Simulation summary

CuAgO (space group Cmme, No. 67) | DFT (PBEsol) (remark: doubtful: it relaxed to a cell whose proportions differ from the given one's by over 8%) | formation energy from the elements: -0.27 eV atom⁻¹
ordered Sb2S1.5Te1.5 (space group Cm, No. 8), 2D sheet, number of layers: 1 | PBE+D3 (remark: doubtful: it includes the strain energy of another functional's geometry) | formation energy from the elements: -0.12 eV atom⁻¹
ordered In0.5Ga0.5As0.5P0.5 (space group Pmn2_1, No. 31) | optB88-vdW | formation energy from the elements: -0.29 eV atom⁻¹
B3 beryllium sulfide | PET-MAD-S 1.6+D3(BJ) (machine-learned potential) | formation energy from the elements: -1.29 eV atom⁻¹ [experiment: formation enthalpy -55.8 kcal/mol (298 K)]
Pb2SnSe2Te (space group I4/mmm, No. 139) | DFT (PBE) (remark: doubtful: it includes the strain energy of another functional's geometry) | formation energy from the elements: -0.42 eV atom⁻¹
antimony oxysulfide (Sb2OS2), 2D sheet | DFT (PBEsol) | formation energy from the elements: -0.58 eV atom⁻¹
HfSn2GeO8 (space group Immm, No. 71) | TPSS (remark: doubtful: it includes the strain energy of another functional's geometry) | formation energy from the elements: -2.17 eV atom⁻¹
HZn2AsO5 (space group P-1) | r2SCAN meta-GGA | formation energy from the elements: -1.51 eV atom⁻¹ [experiment: HZn2AsO5 (Pnnm): formation enthalpy -1402 kJ/mol, or -1.614 eV/atom (powder, 298.15 K, acid-solution calorimetry in 5 N HCl)]